{"compound": "cadmium mercury zinc telluride (CdHgZnTe3)", "space_group": "Cc, monoclinic", "method": "r2SCAN meta-GGA", "remark": "doubtful: it includes the strain energy of another functional's geometry", "E − E(Cm order, 71% unlike pairs) [meV/atom]": -0.121}
{"compound": "Sb2Se2Te", "system": "atomically thin sheet", "method": "MACE-MPA-0 (machine-learned potential)", "remark": "without LO-TO splitting", "highest Γ-point phonon frequency [1/cm]": 197}
{"compound": "Ge3N8Sn3", "space_group": "R3, rhombohedral", "method": "GLLB-SC", "remark": "doubtful", "orientationally averaged effective hole mass (harmonic average) [m₀]": 1.882}
{"compound": "LiMg2Ag", "space_group": "Fm-3m", "method": "PBE+D3(BJ)", "ΔH_f [eV atom⁻¹]": -0.23}
{"compound": "intermetallic Ag3Cu2NiPb2", "space_group": "Amm2, orthorhombic", "method": "GGA-PBEsol", "mass density [g/cc]": 11.21, "average nearest-neighbor distance ⟨d_NN⟩ [Å]": 2.685, "a-axis lattice constant [Å]": 4.388, "cell length b [Å]": 5.753, "lattice parameter c [Å]": 10.84, "average distance from the Pb site to its 12 nearest neighbors [Å]": 2.965}
{"compound": "hafnium titanium vanadium nitride (HfTi3VN5)", "space_group": "Cm, monoclinic", "system": "+2% biaxial (100) strain at constant perpendicular cell length", "method": "GFN1-xTB (tight binding)", "ΔE vs. the undeformed cell [meV/atom]": 13.08, "⟨σ_∥⟩ (tension positive) [GPa]": 9.896}
{"compound": "magnesium zinc sulfide (MgZn3S4)", "space_group": "P3m1, trigonal", "method": "HSE06@PBE", "calculated bandgap [eV]": 3.56, "lab value": "Zn0.75Mg0.25S (alloy, P63mc): band gap 3.95 eV (film, 300 K, optical transmission)"}
{"compound": "Sn (tin)", "space_group": "Pm-3m, cubic", "method": "PET-OMAD-S (machine-learned potential)", "K_0 [GPa]": 50, "lab value": "Sn (β, I41/amd): bulk modulus 58.2 GPa (293 K)"}
{"compound": "K3Br2I", "space_group": "P-6m2", "system": "on the lattice of Tl3Br2I", "method": "GGA-PBEsol", "remark": "without LO-TO splitting", "highest Γ-point phonon frequency [1/cm]": 157}
{"compound": "strontium calcium titanium oxide (SrCaTi2O6)", "space_group": "P4mm, tetragonal", "method": "r2SCAN meta-GGA", "calculated minimum vertical band gap [eV]": 2.679}
{"compound": "Mo2STe3", "system": "atomically thin sheet, isotropic in-plane strain of +1.2%", "method": "SevenNet-0 (machine-learned potential)", "remark": "without LO-TO splitting", "highest Γ-point phonon frequency [1/cm]": 299}
{"compound": "Co2As (dicobalt arsenide)", "space_group": "P4/nmm, tetragonal", "method": "DFT-LDA", "net spin moment [μB per atom]": 0.22}
{"compound": "indium gallium aluminum arsenide (InGa2AlAs4)", "space_group": "R3m, rhombohedral", "system": "constrained to the InGa2AlP4 lattice", "method": "r2SCAN meta-GGA", "calculated minimum vertical band gap [eV]": 0.858}
{"compound": "intermetallic MnFeCo3Pd3", "space_group": "Pmmm, orthorhombic", "method": "DFT-LDA", "longest Pd bond length in the first coordination shell [Å]": 2.638}
{"compound": "EuSi2 (europium disilicide)", "space_group": "I4_1/amd, tetragonal", "method": "GGA-PBE", "net spin moment [μB per atom]": 2.28}
{"compound": "niobium tungsten molybdenum selenide (NbW2MoSe8)", "space_group": "P-6m2, hexagonal", "system": "(0001) biaxial strain, ε = -3%", "method": "PBE+D3(BJ)", "a-axis lattice constant [Å]": 3.215, "lattice parameter c [Å]": 25.71, "mass density [g/cc]": 8.574, "average nearest-neighbor distance ⟨d_NN⟩ [Å]": 2.531, "minimum first-shell distance around Se [Å]": 2.516, "longest Se bond length in the first coordination shell [Å]": 2.559}
{"compound": "Ge3Si5", "space_group": "Amm2, orthorhombic", "method": "PBEsol0", "calculated bandgap [eV]": 1.61}
{"compound": "CCrNNb", "space_group": "R3m, rhombohedral", "method": "GGA-PBE", "mass density [g/cc]": 7.058, "average nearest-neighbor distance ⟨d_NN⟩ [Å]": 2.102, "a-axis lattice constant [Å]": 3.089, "lattice parameter c [Å]": 14.60, "average distance from the Cr site to its 6 nearest neighbors [Å]": 2.130}
{"compound": "ZrS2 (zirconium disulfide)", "space_group": "P-3m1, trigonal", "method": "optB88-vdW", "calculated bandgap [eV]": 0.77, "lab value": "band gap 1.68 eV (C6, indirect)"}
{"compound": "Sn8S3Se3Te2", "space_group": "Pm", "method": "HSE06@PBE", "calculated bandgap [eV]": 0.71}
{"compound": "intermetallic IrIn", "space_group": "Pm-3m, cubic", "system": "(001) biaxial strain, ε = +1%", "method": "GGA-PBE", "lowest q = 0 optical phonon frequency ν_opt (minus sign if imaginary) [1/cm]": 147.9}
{"compound": "Na2Sb4O11", "space_group": "R-3c", "system": "-1% biaxial strain in the (10-10) plane", "method": "r2SCAN meta-GGA", "lattice strain perpendicular to the (10-10) planes [%]": 0.967}
{"compound": "SiO2 (silica)", "space_group": "Fddd, orthorhombic", "system": "+3.6% [001] uniaxial strain", "method": "GGA-PBEsol", "orientationally averaged effective hole mass (harmonic average) [m₀]": 1.978, "ΔE vs. the undeformed cell [meV/atom]": 5.164, "uniaxial stress (+ tensile, − compressive) [GPa]": 3.570}
{"compound": "NaCuTiN2", "space_group": "P-4m2", "method": "GGA-PBEsol", "static dielectric constant": 15.9}